DFT results

DFT-PBEsol run on Ni5Fe3 (space group No. 166), (0001) plane strained biaxially by +0.8% finished: volume = 10.8 Å³/atom
DFT (r2SCAN) run on Sc3S (space group Cmcm) finished: length of lattice vector a = 3.526 Å, b lattice parameter = 10.96 Å, c = 8.316 Å, theoretical density = 3.451 g/cm³, mean distance to the closest neighbouring atom = 2.677 Å, smallest first-neighbour distance of scandium = 2.676 Å
DFT (r2SCAN) run on SnHgNa2S2Te2 (space group No. 42) finished: theoretical density = 4.386 g/cm³, mean distance to the closest neighbouring atom = 2.613 Å, length of lattice vector a = 8.392 Å, b lattice parameter = 9.001 Å, c = 13.72 Å, average of the 4 shortest interatomic distances from the Na site = 2.896 Å
Stillinger-Weber (force field) run on Cd3S2Te (space group Cm), +4.5% biaxial strain in the (001) plane finished: strain energy per atom = 36.20 meV per atom, mean in-plane normal stress in the tension-positive convention = 4.461 GPa
SevenNet-0+D3(BJ) (machine-learned potential) run on C6Cl8O4 (space group No. 2) (remark: doubtful: it relaxed to a cell whose proportions differ from the given one's by over 8%) finished: volume = 20.1 Å³/atom
hybrid DFT (HSE06) run on Al4Ga2AuLa (space group No. 123) finished: density of states N(E) averaged over approximately EF ± 0.2 eV = 0.185 states/eV per atom
DFT-PBEsol run on MnFe5CoNi (space group Immm), +3% biaxial strain in the (001) plane finished: length of lattice vector a = 5.716 Å, b lattice parameter = 5.791 Å, c = 5.429 Å, theoretical density = 8.350 g/cm³, mean distance to the closest neighbouring atom = 2.445 Å, smallest first-neighbour distance of iron = 2.445 Å
hybrid DFT (HSE06) run on ordered Ba0.75Ca0.25Se (space group No. 123) finished: bulk modulus B = 40 GPa
rev-vdW-DF2 run on Sn4HfSe10 (space group No. 164), under biaxial strain of +1.5% in the (0001) plane, other dimensions fixed finished: hole effective mass (harmonic mean over directions) = 0.564 mₑ, strain energy per atom = 4.444 meV per atom, mean in-plane normal stress in the tension-positive convention = 1.806 GPa
PBEsol+DMFT run on Mn2Ag2NiO6 (space group No. 148) (remark: not the ground state) finished: calculated energy band gap = 2.18 eV
hybrid DFT (HSE06) run on full-Heusler SnCo2Mn, +1% [110] uniaxial strain finished: net magnetic moment μ = 1.53 μ_B/atom [experiment: unstrained SnCo2Mn (Fm-3m): saturation moment per atom 1.258 μB (5 K, SQUID magnetometry)]
DFT (r2SCAN) run on Ga6AlP6Sb (space group R3m), on the lattice of Ga6AlAs6Sb finished: mean distance to the closest neighbouring atom = 2.448 Å, average of the 4 shortest interatomic distances from the P site = 2.463 Å
SevenNet-0 (machine-learned potential) run on Ni2Co7 (space group Immm), +2% biaxial strain in the (100) plane finished: strain energy per atom = 7.603 meV per atom, mean in-plane normal stress in the tension-positive convention = 5.669 GPa
hybrid DFT (HSE06) run on BiSc2Se (space group No. 59) finished: wavenumber of the lowest-lying optical phonon at the Brillouin zone centre (negative if imaginary) = 39.94 cm-1
DFT-PBEsol run on Ga2Mn2Si (space group No. 164), ↑↓↑↓ spin stacking of (11-20) planes finished: calculated energy band gap = 0.00 eV
MS2 run on Ni3NbGe2 (space group No. 194) (remark: doubtful: it includes the strain energy of another functional's geometry) finished: formation energy = -0.39 eV atom⁻¹
DFT (r2SCAN) run on SnBi3Ag12 (space group No. 123) finished: density of states N(E) averaged over approximately EF ± 0.4 eV = 0.302 states/eV per atom
DFT (r2SCAN) run on LaIr2Zn2 (space group I4/mmm) finished: bulk modulus B = 124 GPa
SCAN+rVV10 run on PbGe4SiN8 (space group No. 82) finished: hole effective mass (harmonic mean over directions) = 1.423 mₑ
r2SCAN+D3(BJ)-ATM run on Y4SeO2 (space group No. 166) finished: density of states N(E) averaged over approximately EF ± 0.2 eV = 0.432 states/eV per atom
BEEF-vdW run on ZnKP (space group No. 187), lattice parameters set to RbZnP values finished: modulus of rigidity (Hill average) = 19.66 GPa, Young's modulus (Voigt–Reuss–Hill average) = 47.69 GPa, C11 = 92.69 GPa, C12 = 24.31 GPa, C13 = 0.94 GPa
PBEsol+SOC run on Ni3Pt (space group No. 139), ↑↓↑↓ spin stacking of (100) planes finished: net magnetic moment μ = 0.00 μ_B/atom [experiment: Ni0.75Pt0.25 (alloy): saturation moment per atom 0.44 μB]
DFT (r2SCAN) run on Sc4Sb2PSe (space group No. 123), lattice parameters set to Sc4As2PSe values finished: bulk modulus B = 128 GPa
hybrid DFT (HSE06) run on PbSnLa4O10 (space group No. 10), +1.5% [010] uniaxial strain finished: length of lattice vector a = 6.558 Å, b lattice parameter = 3.467 Å, c = 9.736 Å, theoretical density = 7.815 g/cm³, mean distance to the closest neighbouring atom = 2.240 Å, smallest first-neighbour distance of tin = 2.049 Å